Calculated properties

formula & space group & system & measured & method & remark & highest zone-center phonon [cm-1] \\
\hline
wurtzite CdO & - & uniaxial strain ε = +2% along [11$\bar{2}$0] & unstrained CdO (rocksalt, Fm-3m): highest zone-centre phonon = 262 cm⁻¹ (infrared measurements) & DFT (PBEsol) & without LO-TO splitting & 422 \\
Al$_{3}$NiRu intermetallic & P3m1 & - & - & PET-OMat-S (machine-learned potential) & without LO-TO splitting & 375 \\
Pb$_{5}$SnS$_{5}$Se & Pm & - & - & PET-MAD-S 1.6 (machine-learned potential) & without LO-TO splitting & 230 \\
Pt$_{3}$AgZn$_{2}$ intermetallic & P4/mmm & - & - & PET-OMAD-S (machine-learned potential) & without LO-TO splitting & 220 \\
CoPtPdNi$_{5}$ intermetallic & P4/mmm & - & - & PET-OMat-S (machine-learned potential) & without LO-TO splitting & 266 \\
ordered W$_{0.75}$Mo$_{0.25}$S$_{1.75}$Te$_{0.25}$ & P3m1 & - & - & GFN1-xTB (tight binding) & doubtful: it relaxed to a cell whose proportions differ from the given one's by over 8%; without LO-TO splitting & 448 \\
strontium yttrium gold sulfide (SrYAuS$_{3}$) & Cmcm & - & - & DFT (r2SCAN) & without LO-TO splitting & 306 \\
In$_{3}$Al$_{2}$N$_{4}$As & Imm2 & - & - & PET-OMat-S (machine-learned potential) & without LO-TO splitting & 588 \\
Sr$_{2}$ZnPBi & P2$_{1}$/m & - & - & MACE-MPA-0 (machine-learned potential) & without LO-TO splitting & 332 \\
TaSiC$_{2}$ & P$\bar{4}$m2 & - & - & DFT (r2SCAN) & without LO-TO splitting & 728 \\
sodium silver oxide (NaAgO$_{2}$) & Pmmm & - & - & MACE-MPA-0 (machine-learned potential) & without LO-TO splitting & 517 \\
hafnium aluminum carbide (Hf$_{4}$AlC$_{3}$) & P6$_{3}$/mmc & - & - & PET-OMAD-S (machine-learned potential) & without LO-TO splitting & 627 \\
RuPd4PtSi3 & Amm2 & - & - & DFT (PBEsol) & without LO-TO splitting & 402 \\
ordered PbSn$_{0.5}$Si$_{1.5}$C$_{3}$ & P1 & - & - & SevenNet-l3i5 (machine-learned potential) & without LO-TO splitting & 1083 \\
Sc$_{3}$Ag$_{2}$ intermetallic & I4/mmm & - & - & hybrid DFT (HSE06) & without LO-TO splitting & 238 \\
copper tin chloride (CuSnCl$_{3}$) & Pm & - & - & DFT (r2SCAN) & without LO-TO splitting & 274 \\
LuAu2 & P6/mmm & +3.6% uniaxial strain along [0001], other dimensions held & - & vdW-DF-cx & without LO-TO splitting & 162 \\
Ti$_{2}$Ni$_{4}$CdGa intermetallic & P4/mmm & in the Ti$_{2}$Ni$_{4}$InGa lattice & - & DFT (PBEsol) & without LO-TO splitting & 262 \\
cesium gold mercury sulfide (CsAuHgS$_{2}$) & Cmme & - & - & DFT (PBEsol) & without LO-TO splitting & 334 \\
EuZnGa$_{2}$ intermetallic & Cmcm & - & - & MACE-MPA-0 (machine-learned potential) & without LO-TO splitting & 187 \\
Ti5W4Ir & P4/mmm & - & - & hybrid DFT (HSE06) & without LO-TO splitting & 338 \\
AsAlNSb & P3m1 & - & - & PET-OMat-S (machine-learned potential) & without LO-TO splitting & 623 \\
Ba2CoAl & R3m & - & - & DFT (PBEsol) & without LO-TO splitting & 289 \\
lithium copper zirconium telluride (LiCu$_{3}$ZrTe$_{4}$) & P$\bar{4}$3m & - & - & PET-OMat-S (machine-learned potential) & without LO-TO splitting & 326 \\
silver copper antimonide (Ag$_{8}$CuSb$_{3}$) & P3m1 & - & - & SevenNet-0 (machine-learned potential) & without LO-TO splitting & 188 \\
Hf$_{4}$Pt$_{3}$Au intermetallic & Pm & - & - & DFT (PBEsol) & without LO-TO splitting & 165 \\
ScBiGa2O6 & P-3 & - & - & MACE-MPA-0 (machine-learned potential) & without LO-TO splitting & 653 \\
calcium lanthanum lead oxide (CaLa$_{2}$PbO$_{6}$) & R$\bar{3}$ & - & - & MACE-MPA-0 (machine-learned potential) & without LO-TO splitting & 561 \\
CoWF6 & R-3 & - & - & CHGNet 0.3.0 (machine-learned potential) & without LO-TO splitting & 729 \\
PdNi7Ge4 & P-3m1 & - & - & SevenNet-0 (machine-learned potential) & without LO-TO splitting & 257 \\
Ru2NiCu5 & P3m1 & - & - & PET-OMat-S (machine-learned potential) & without LO-TO splitting & 269 \\
Cd2Hg2STe3 & R3m & - & - & SevenNet-l3i5 (machine-learned potential) & without LO-TO splitting & 235 \\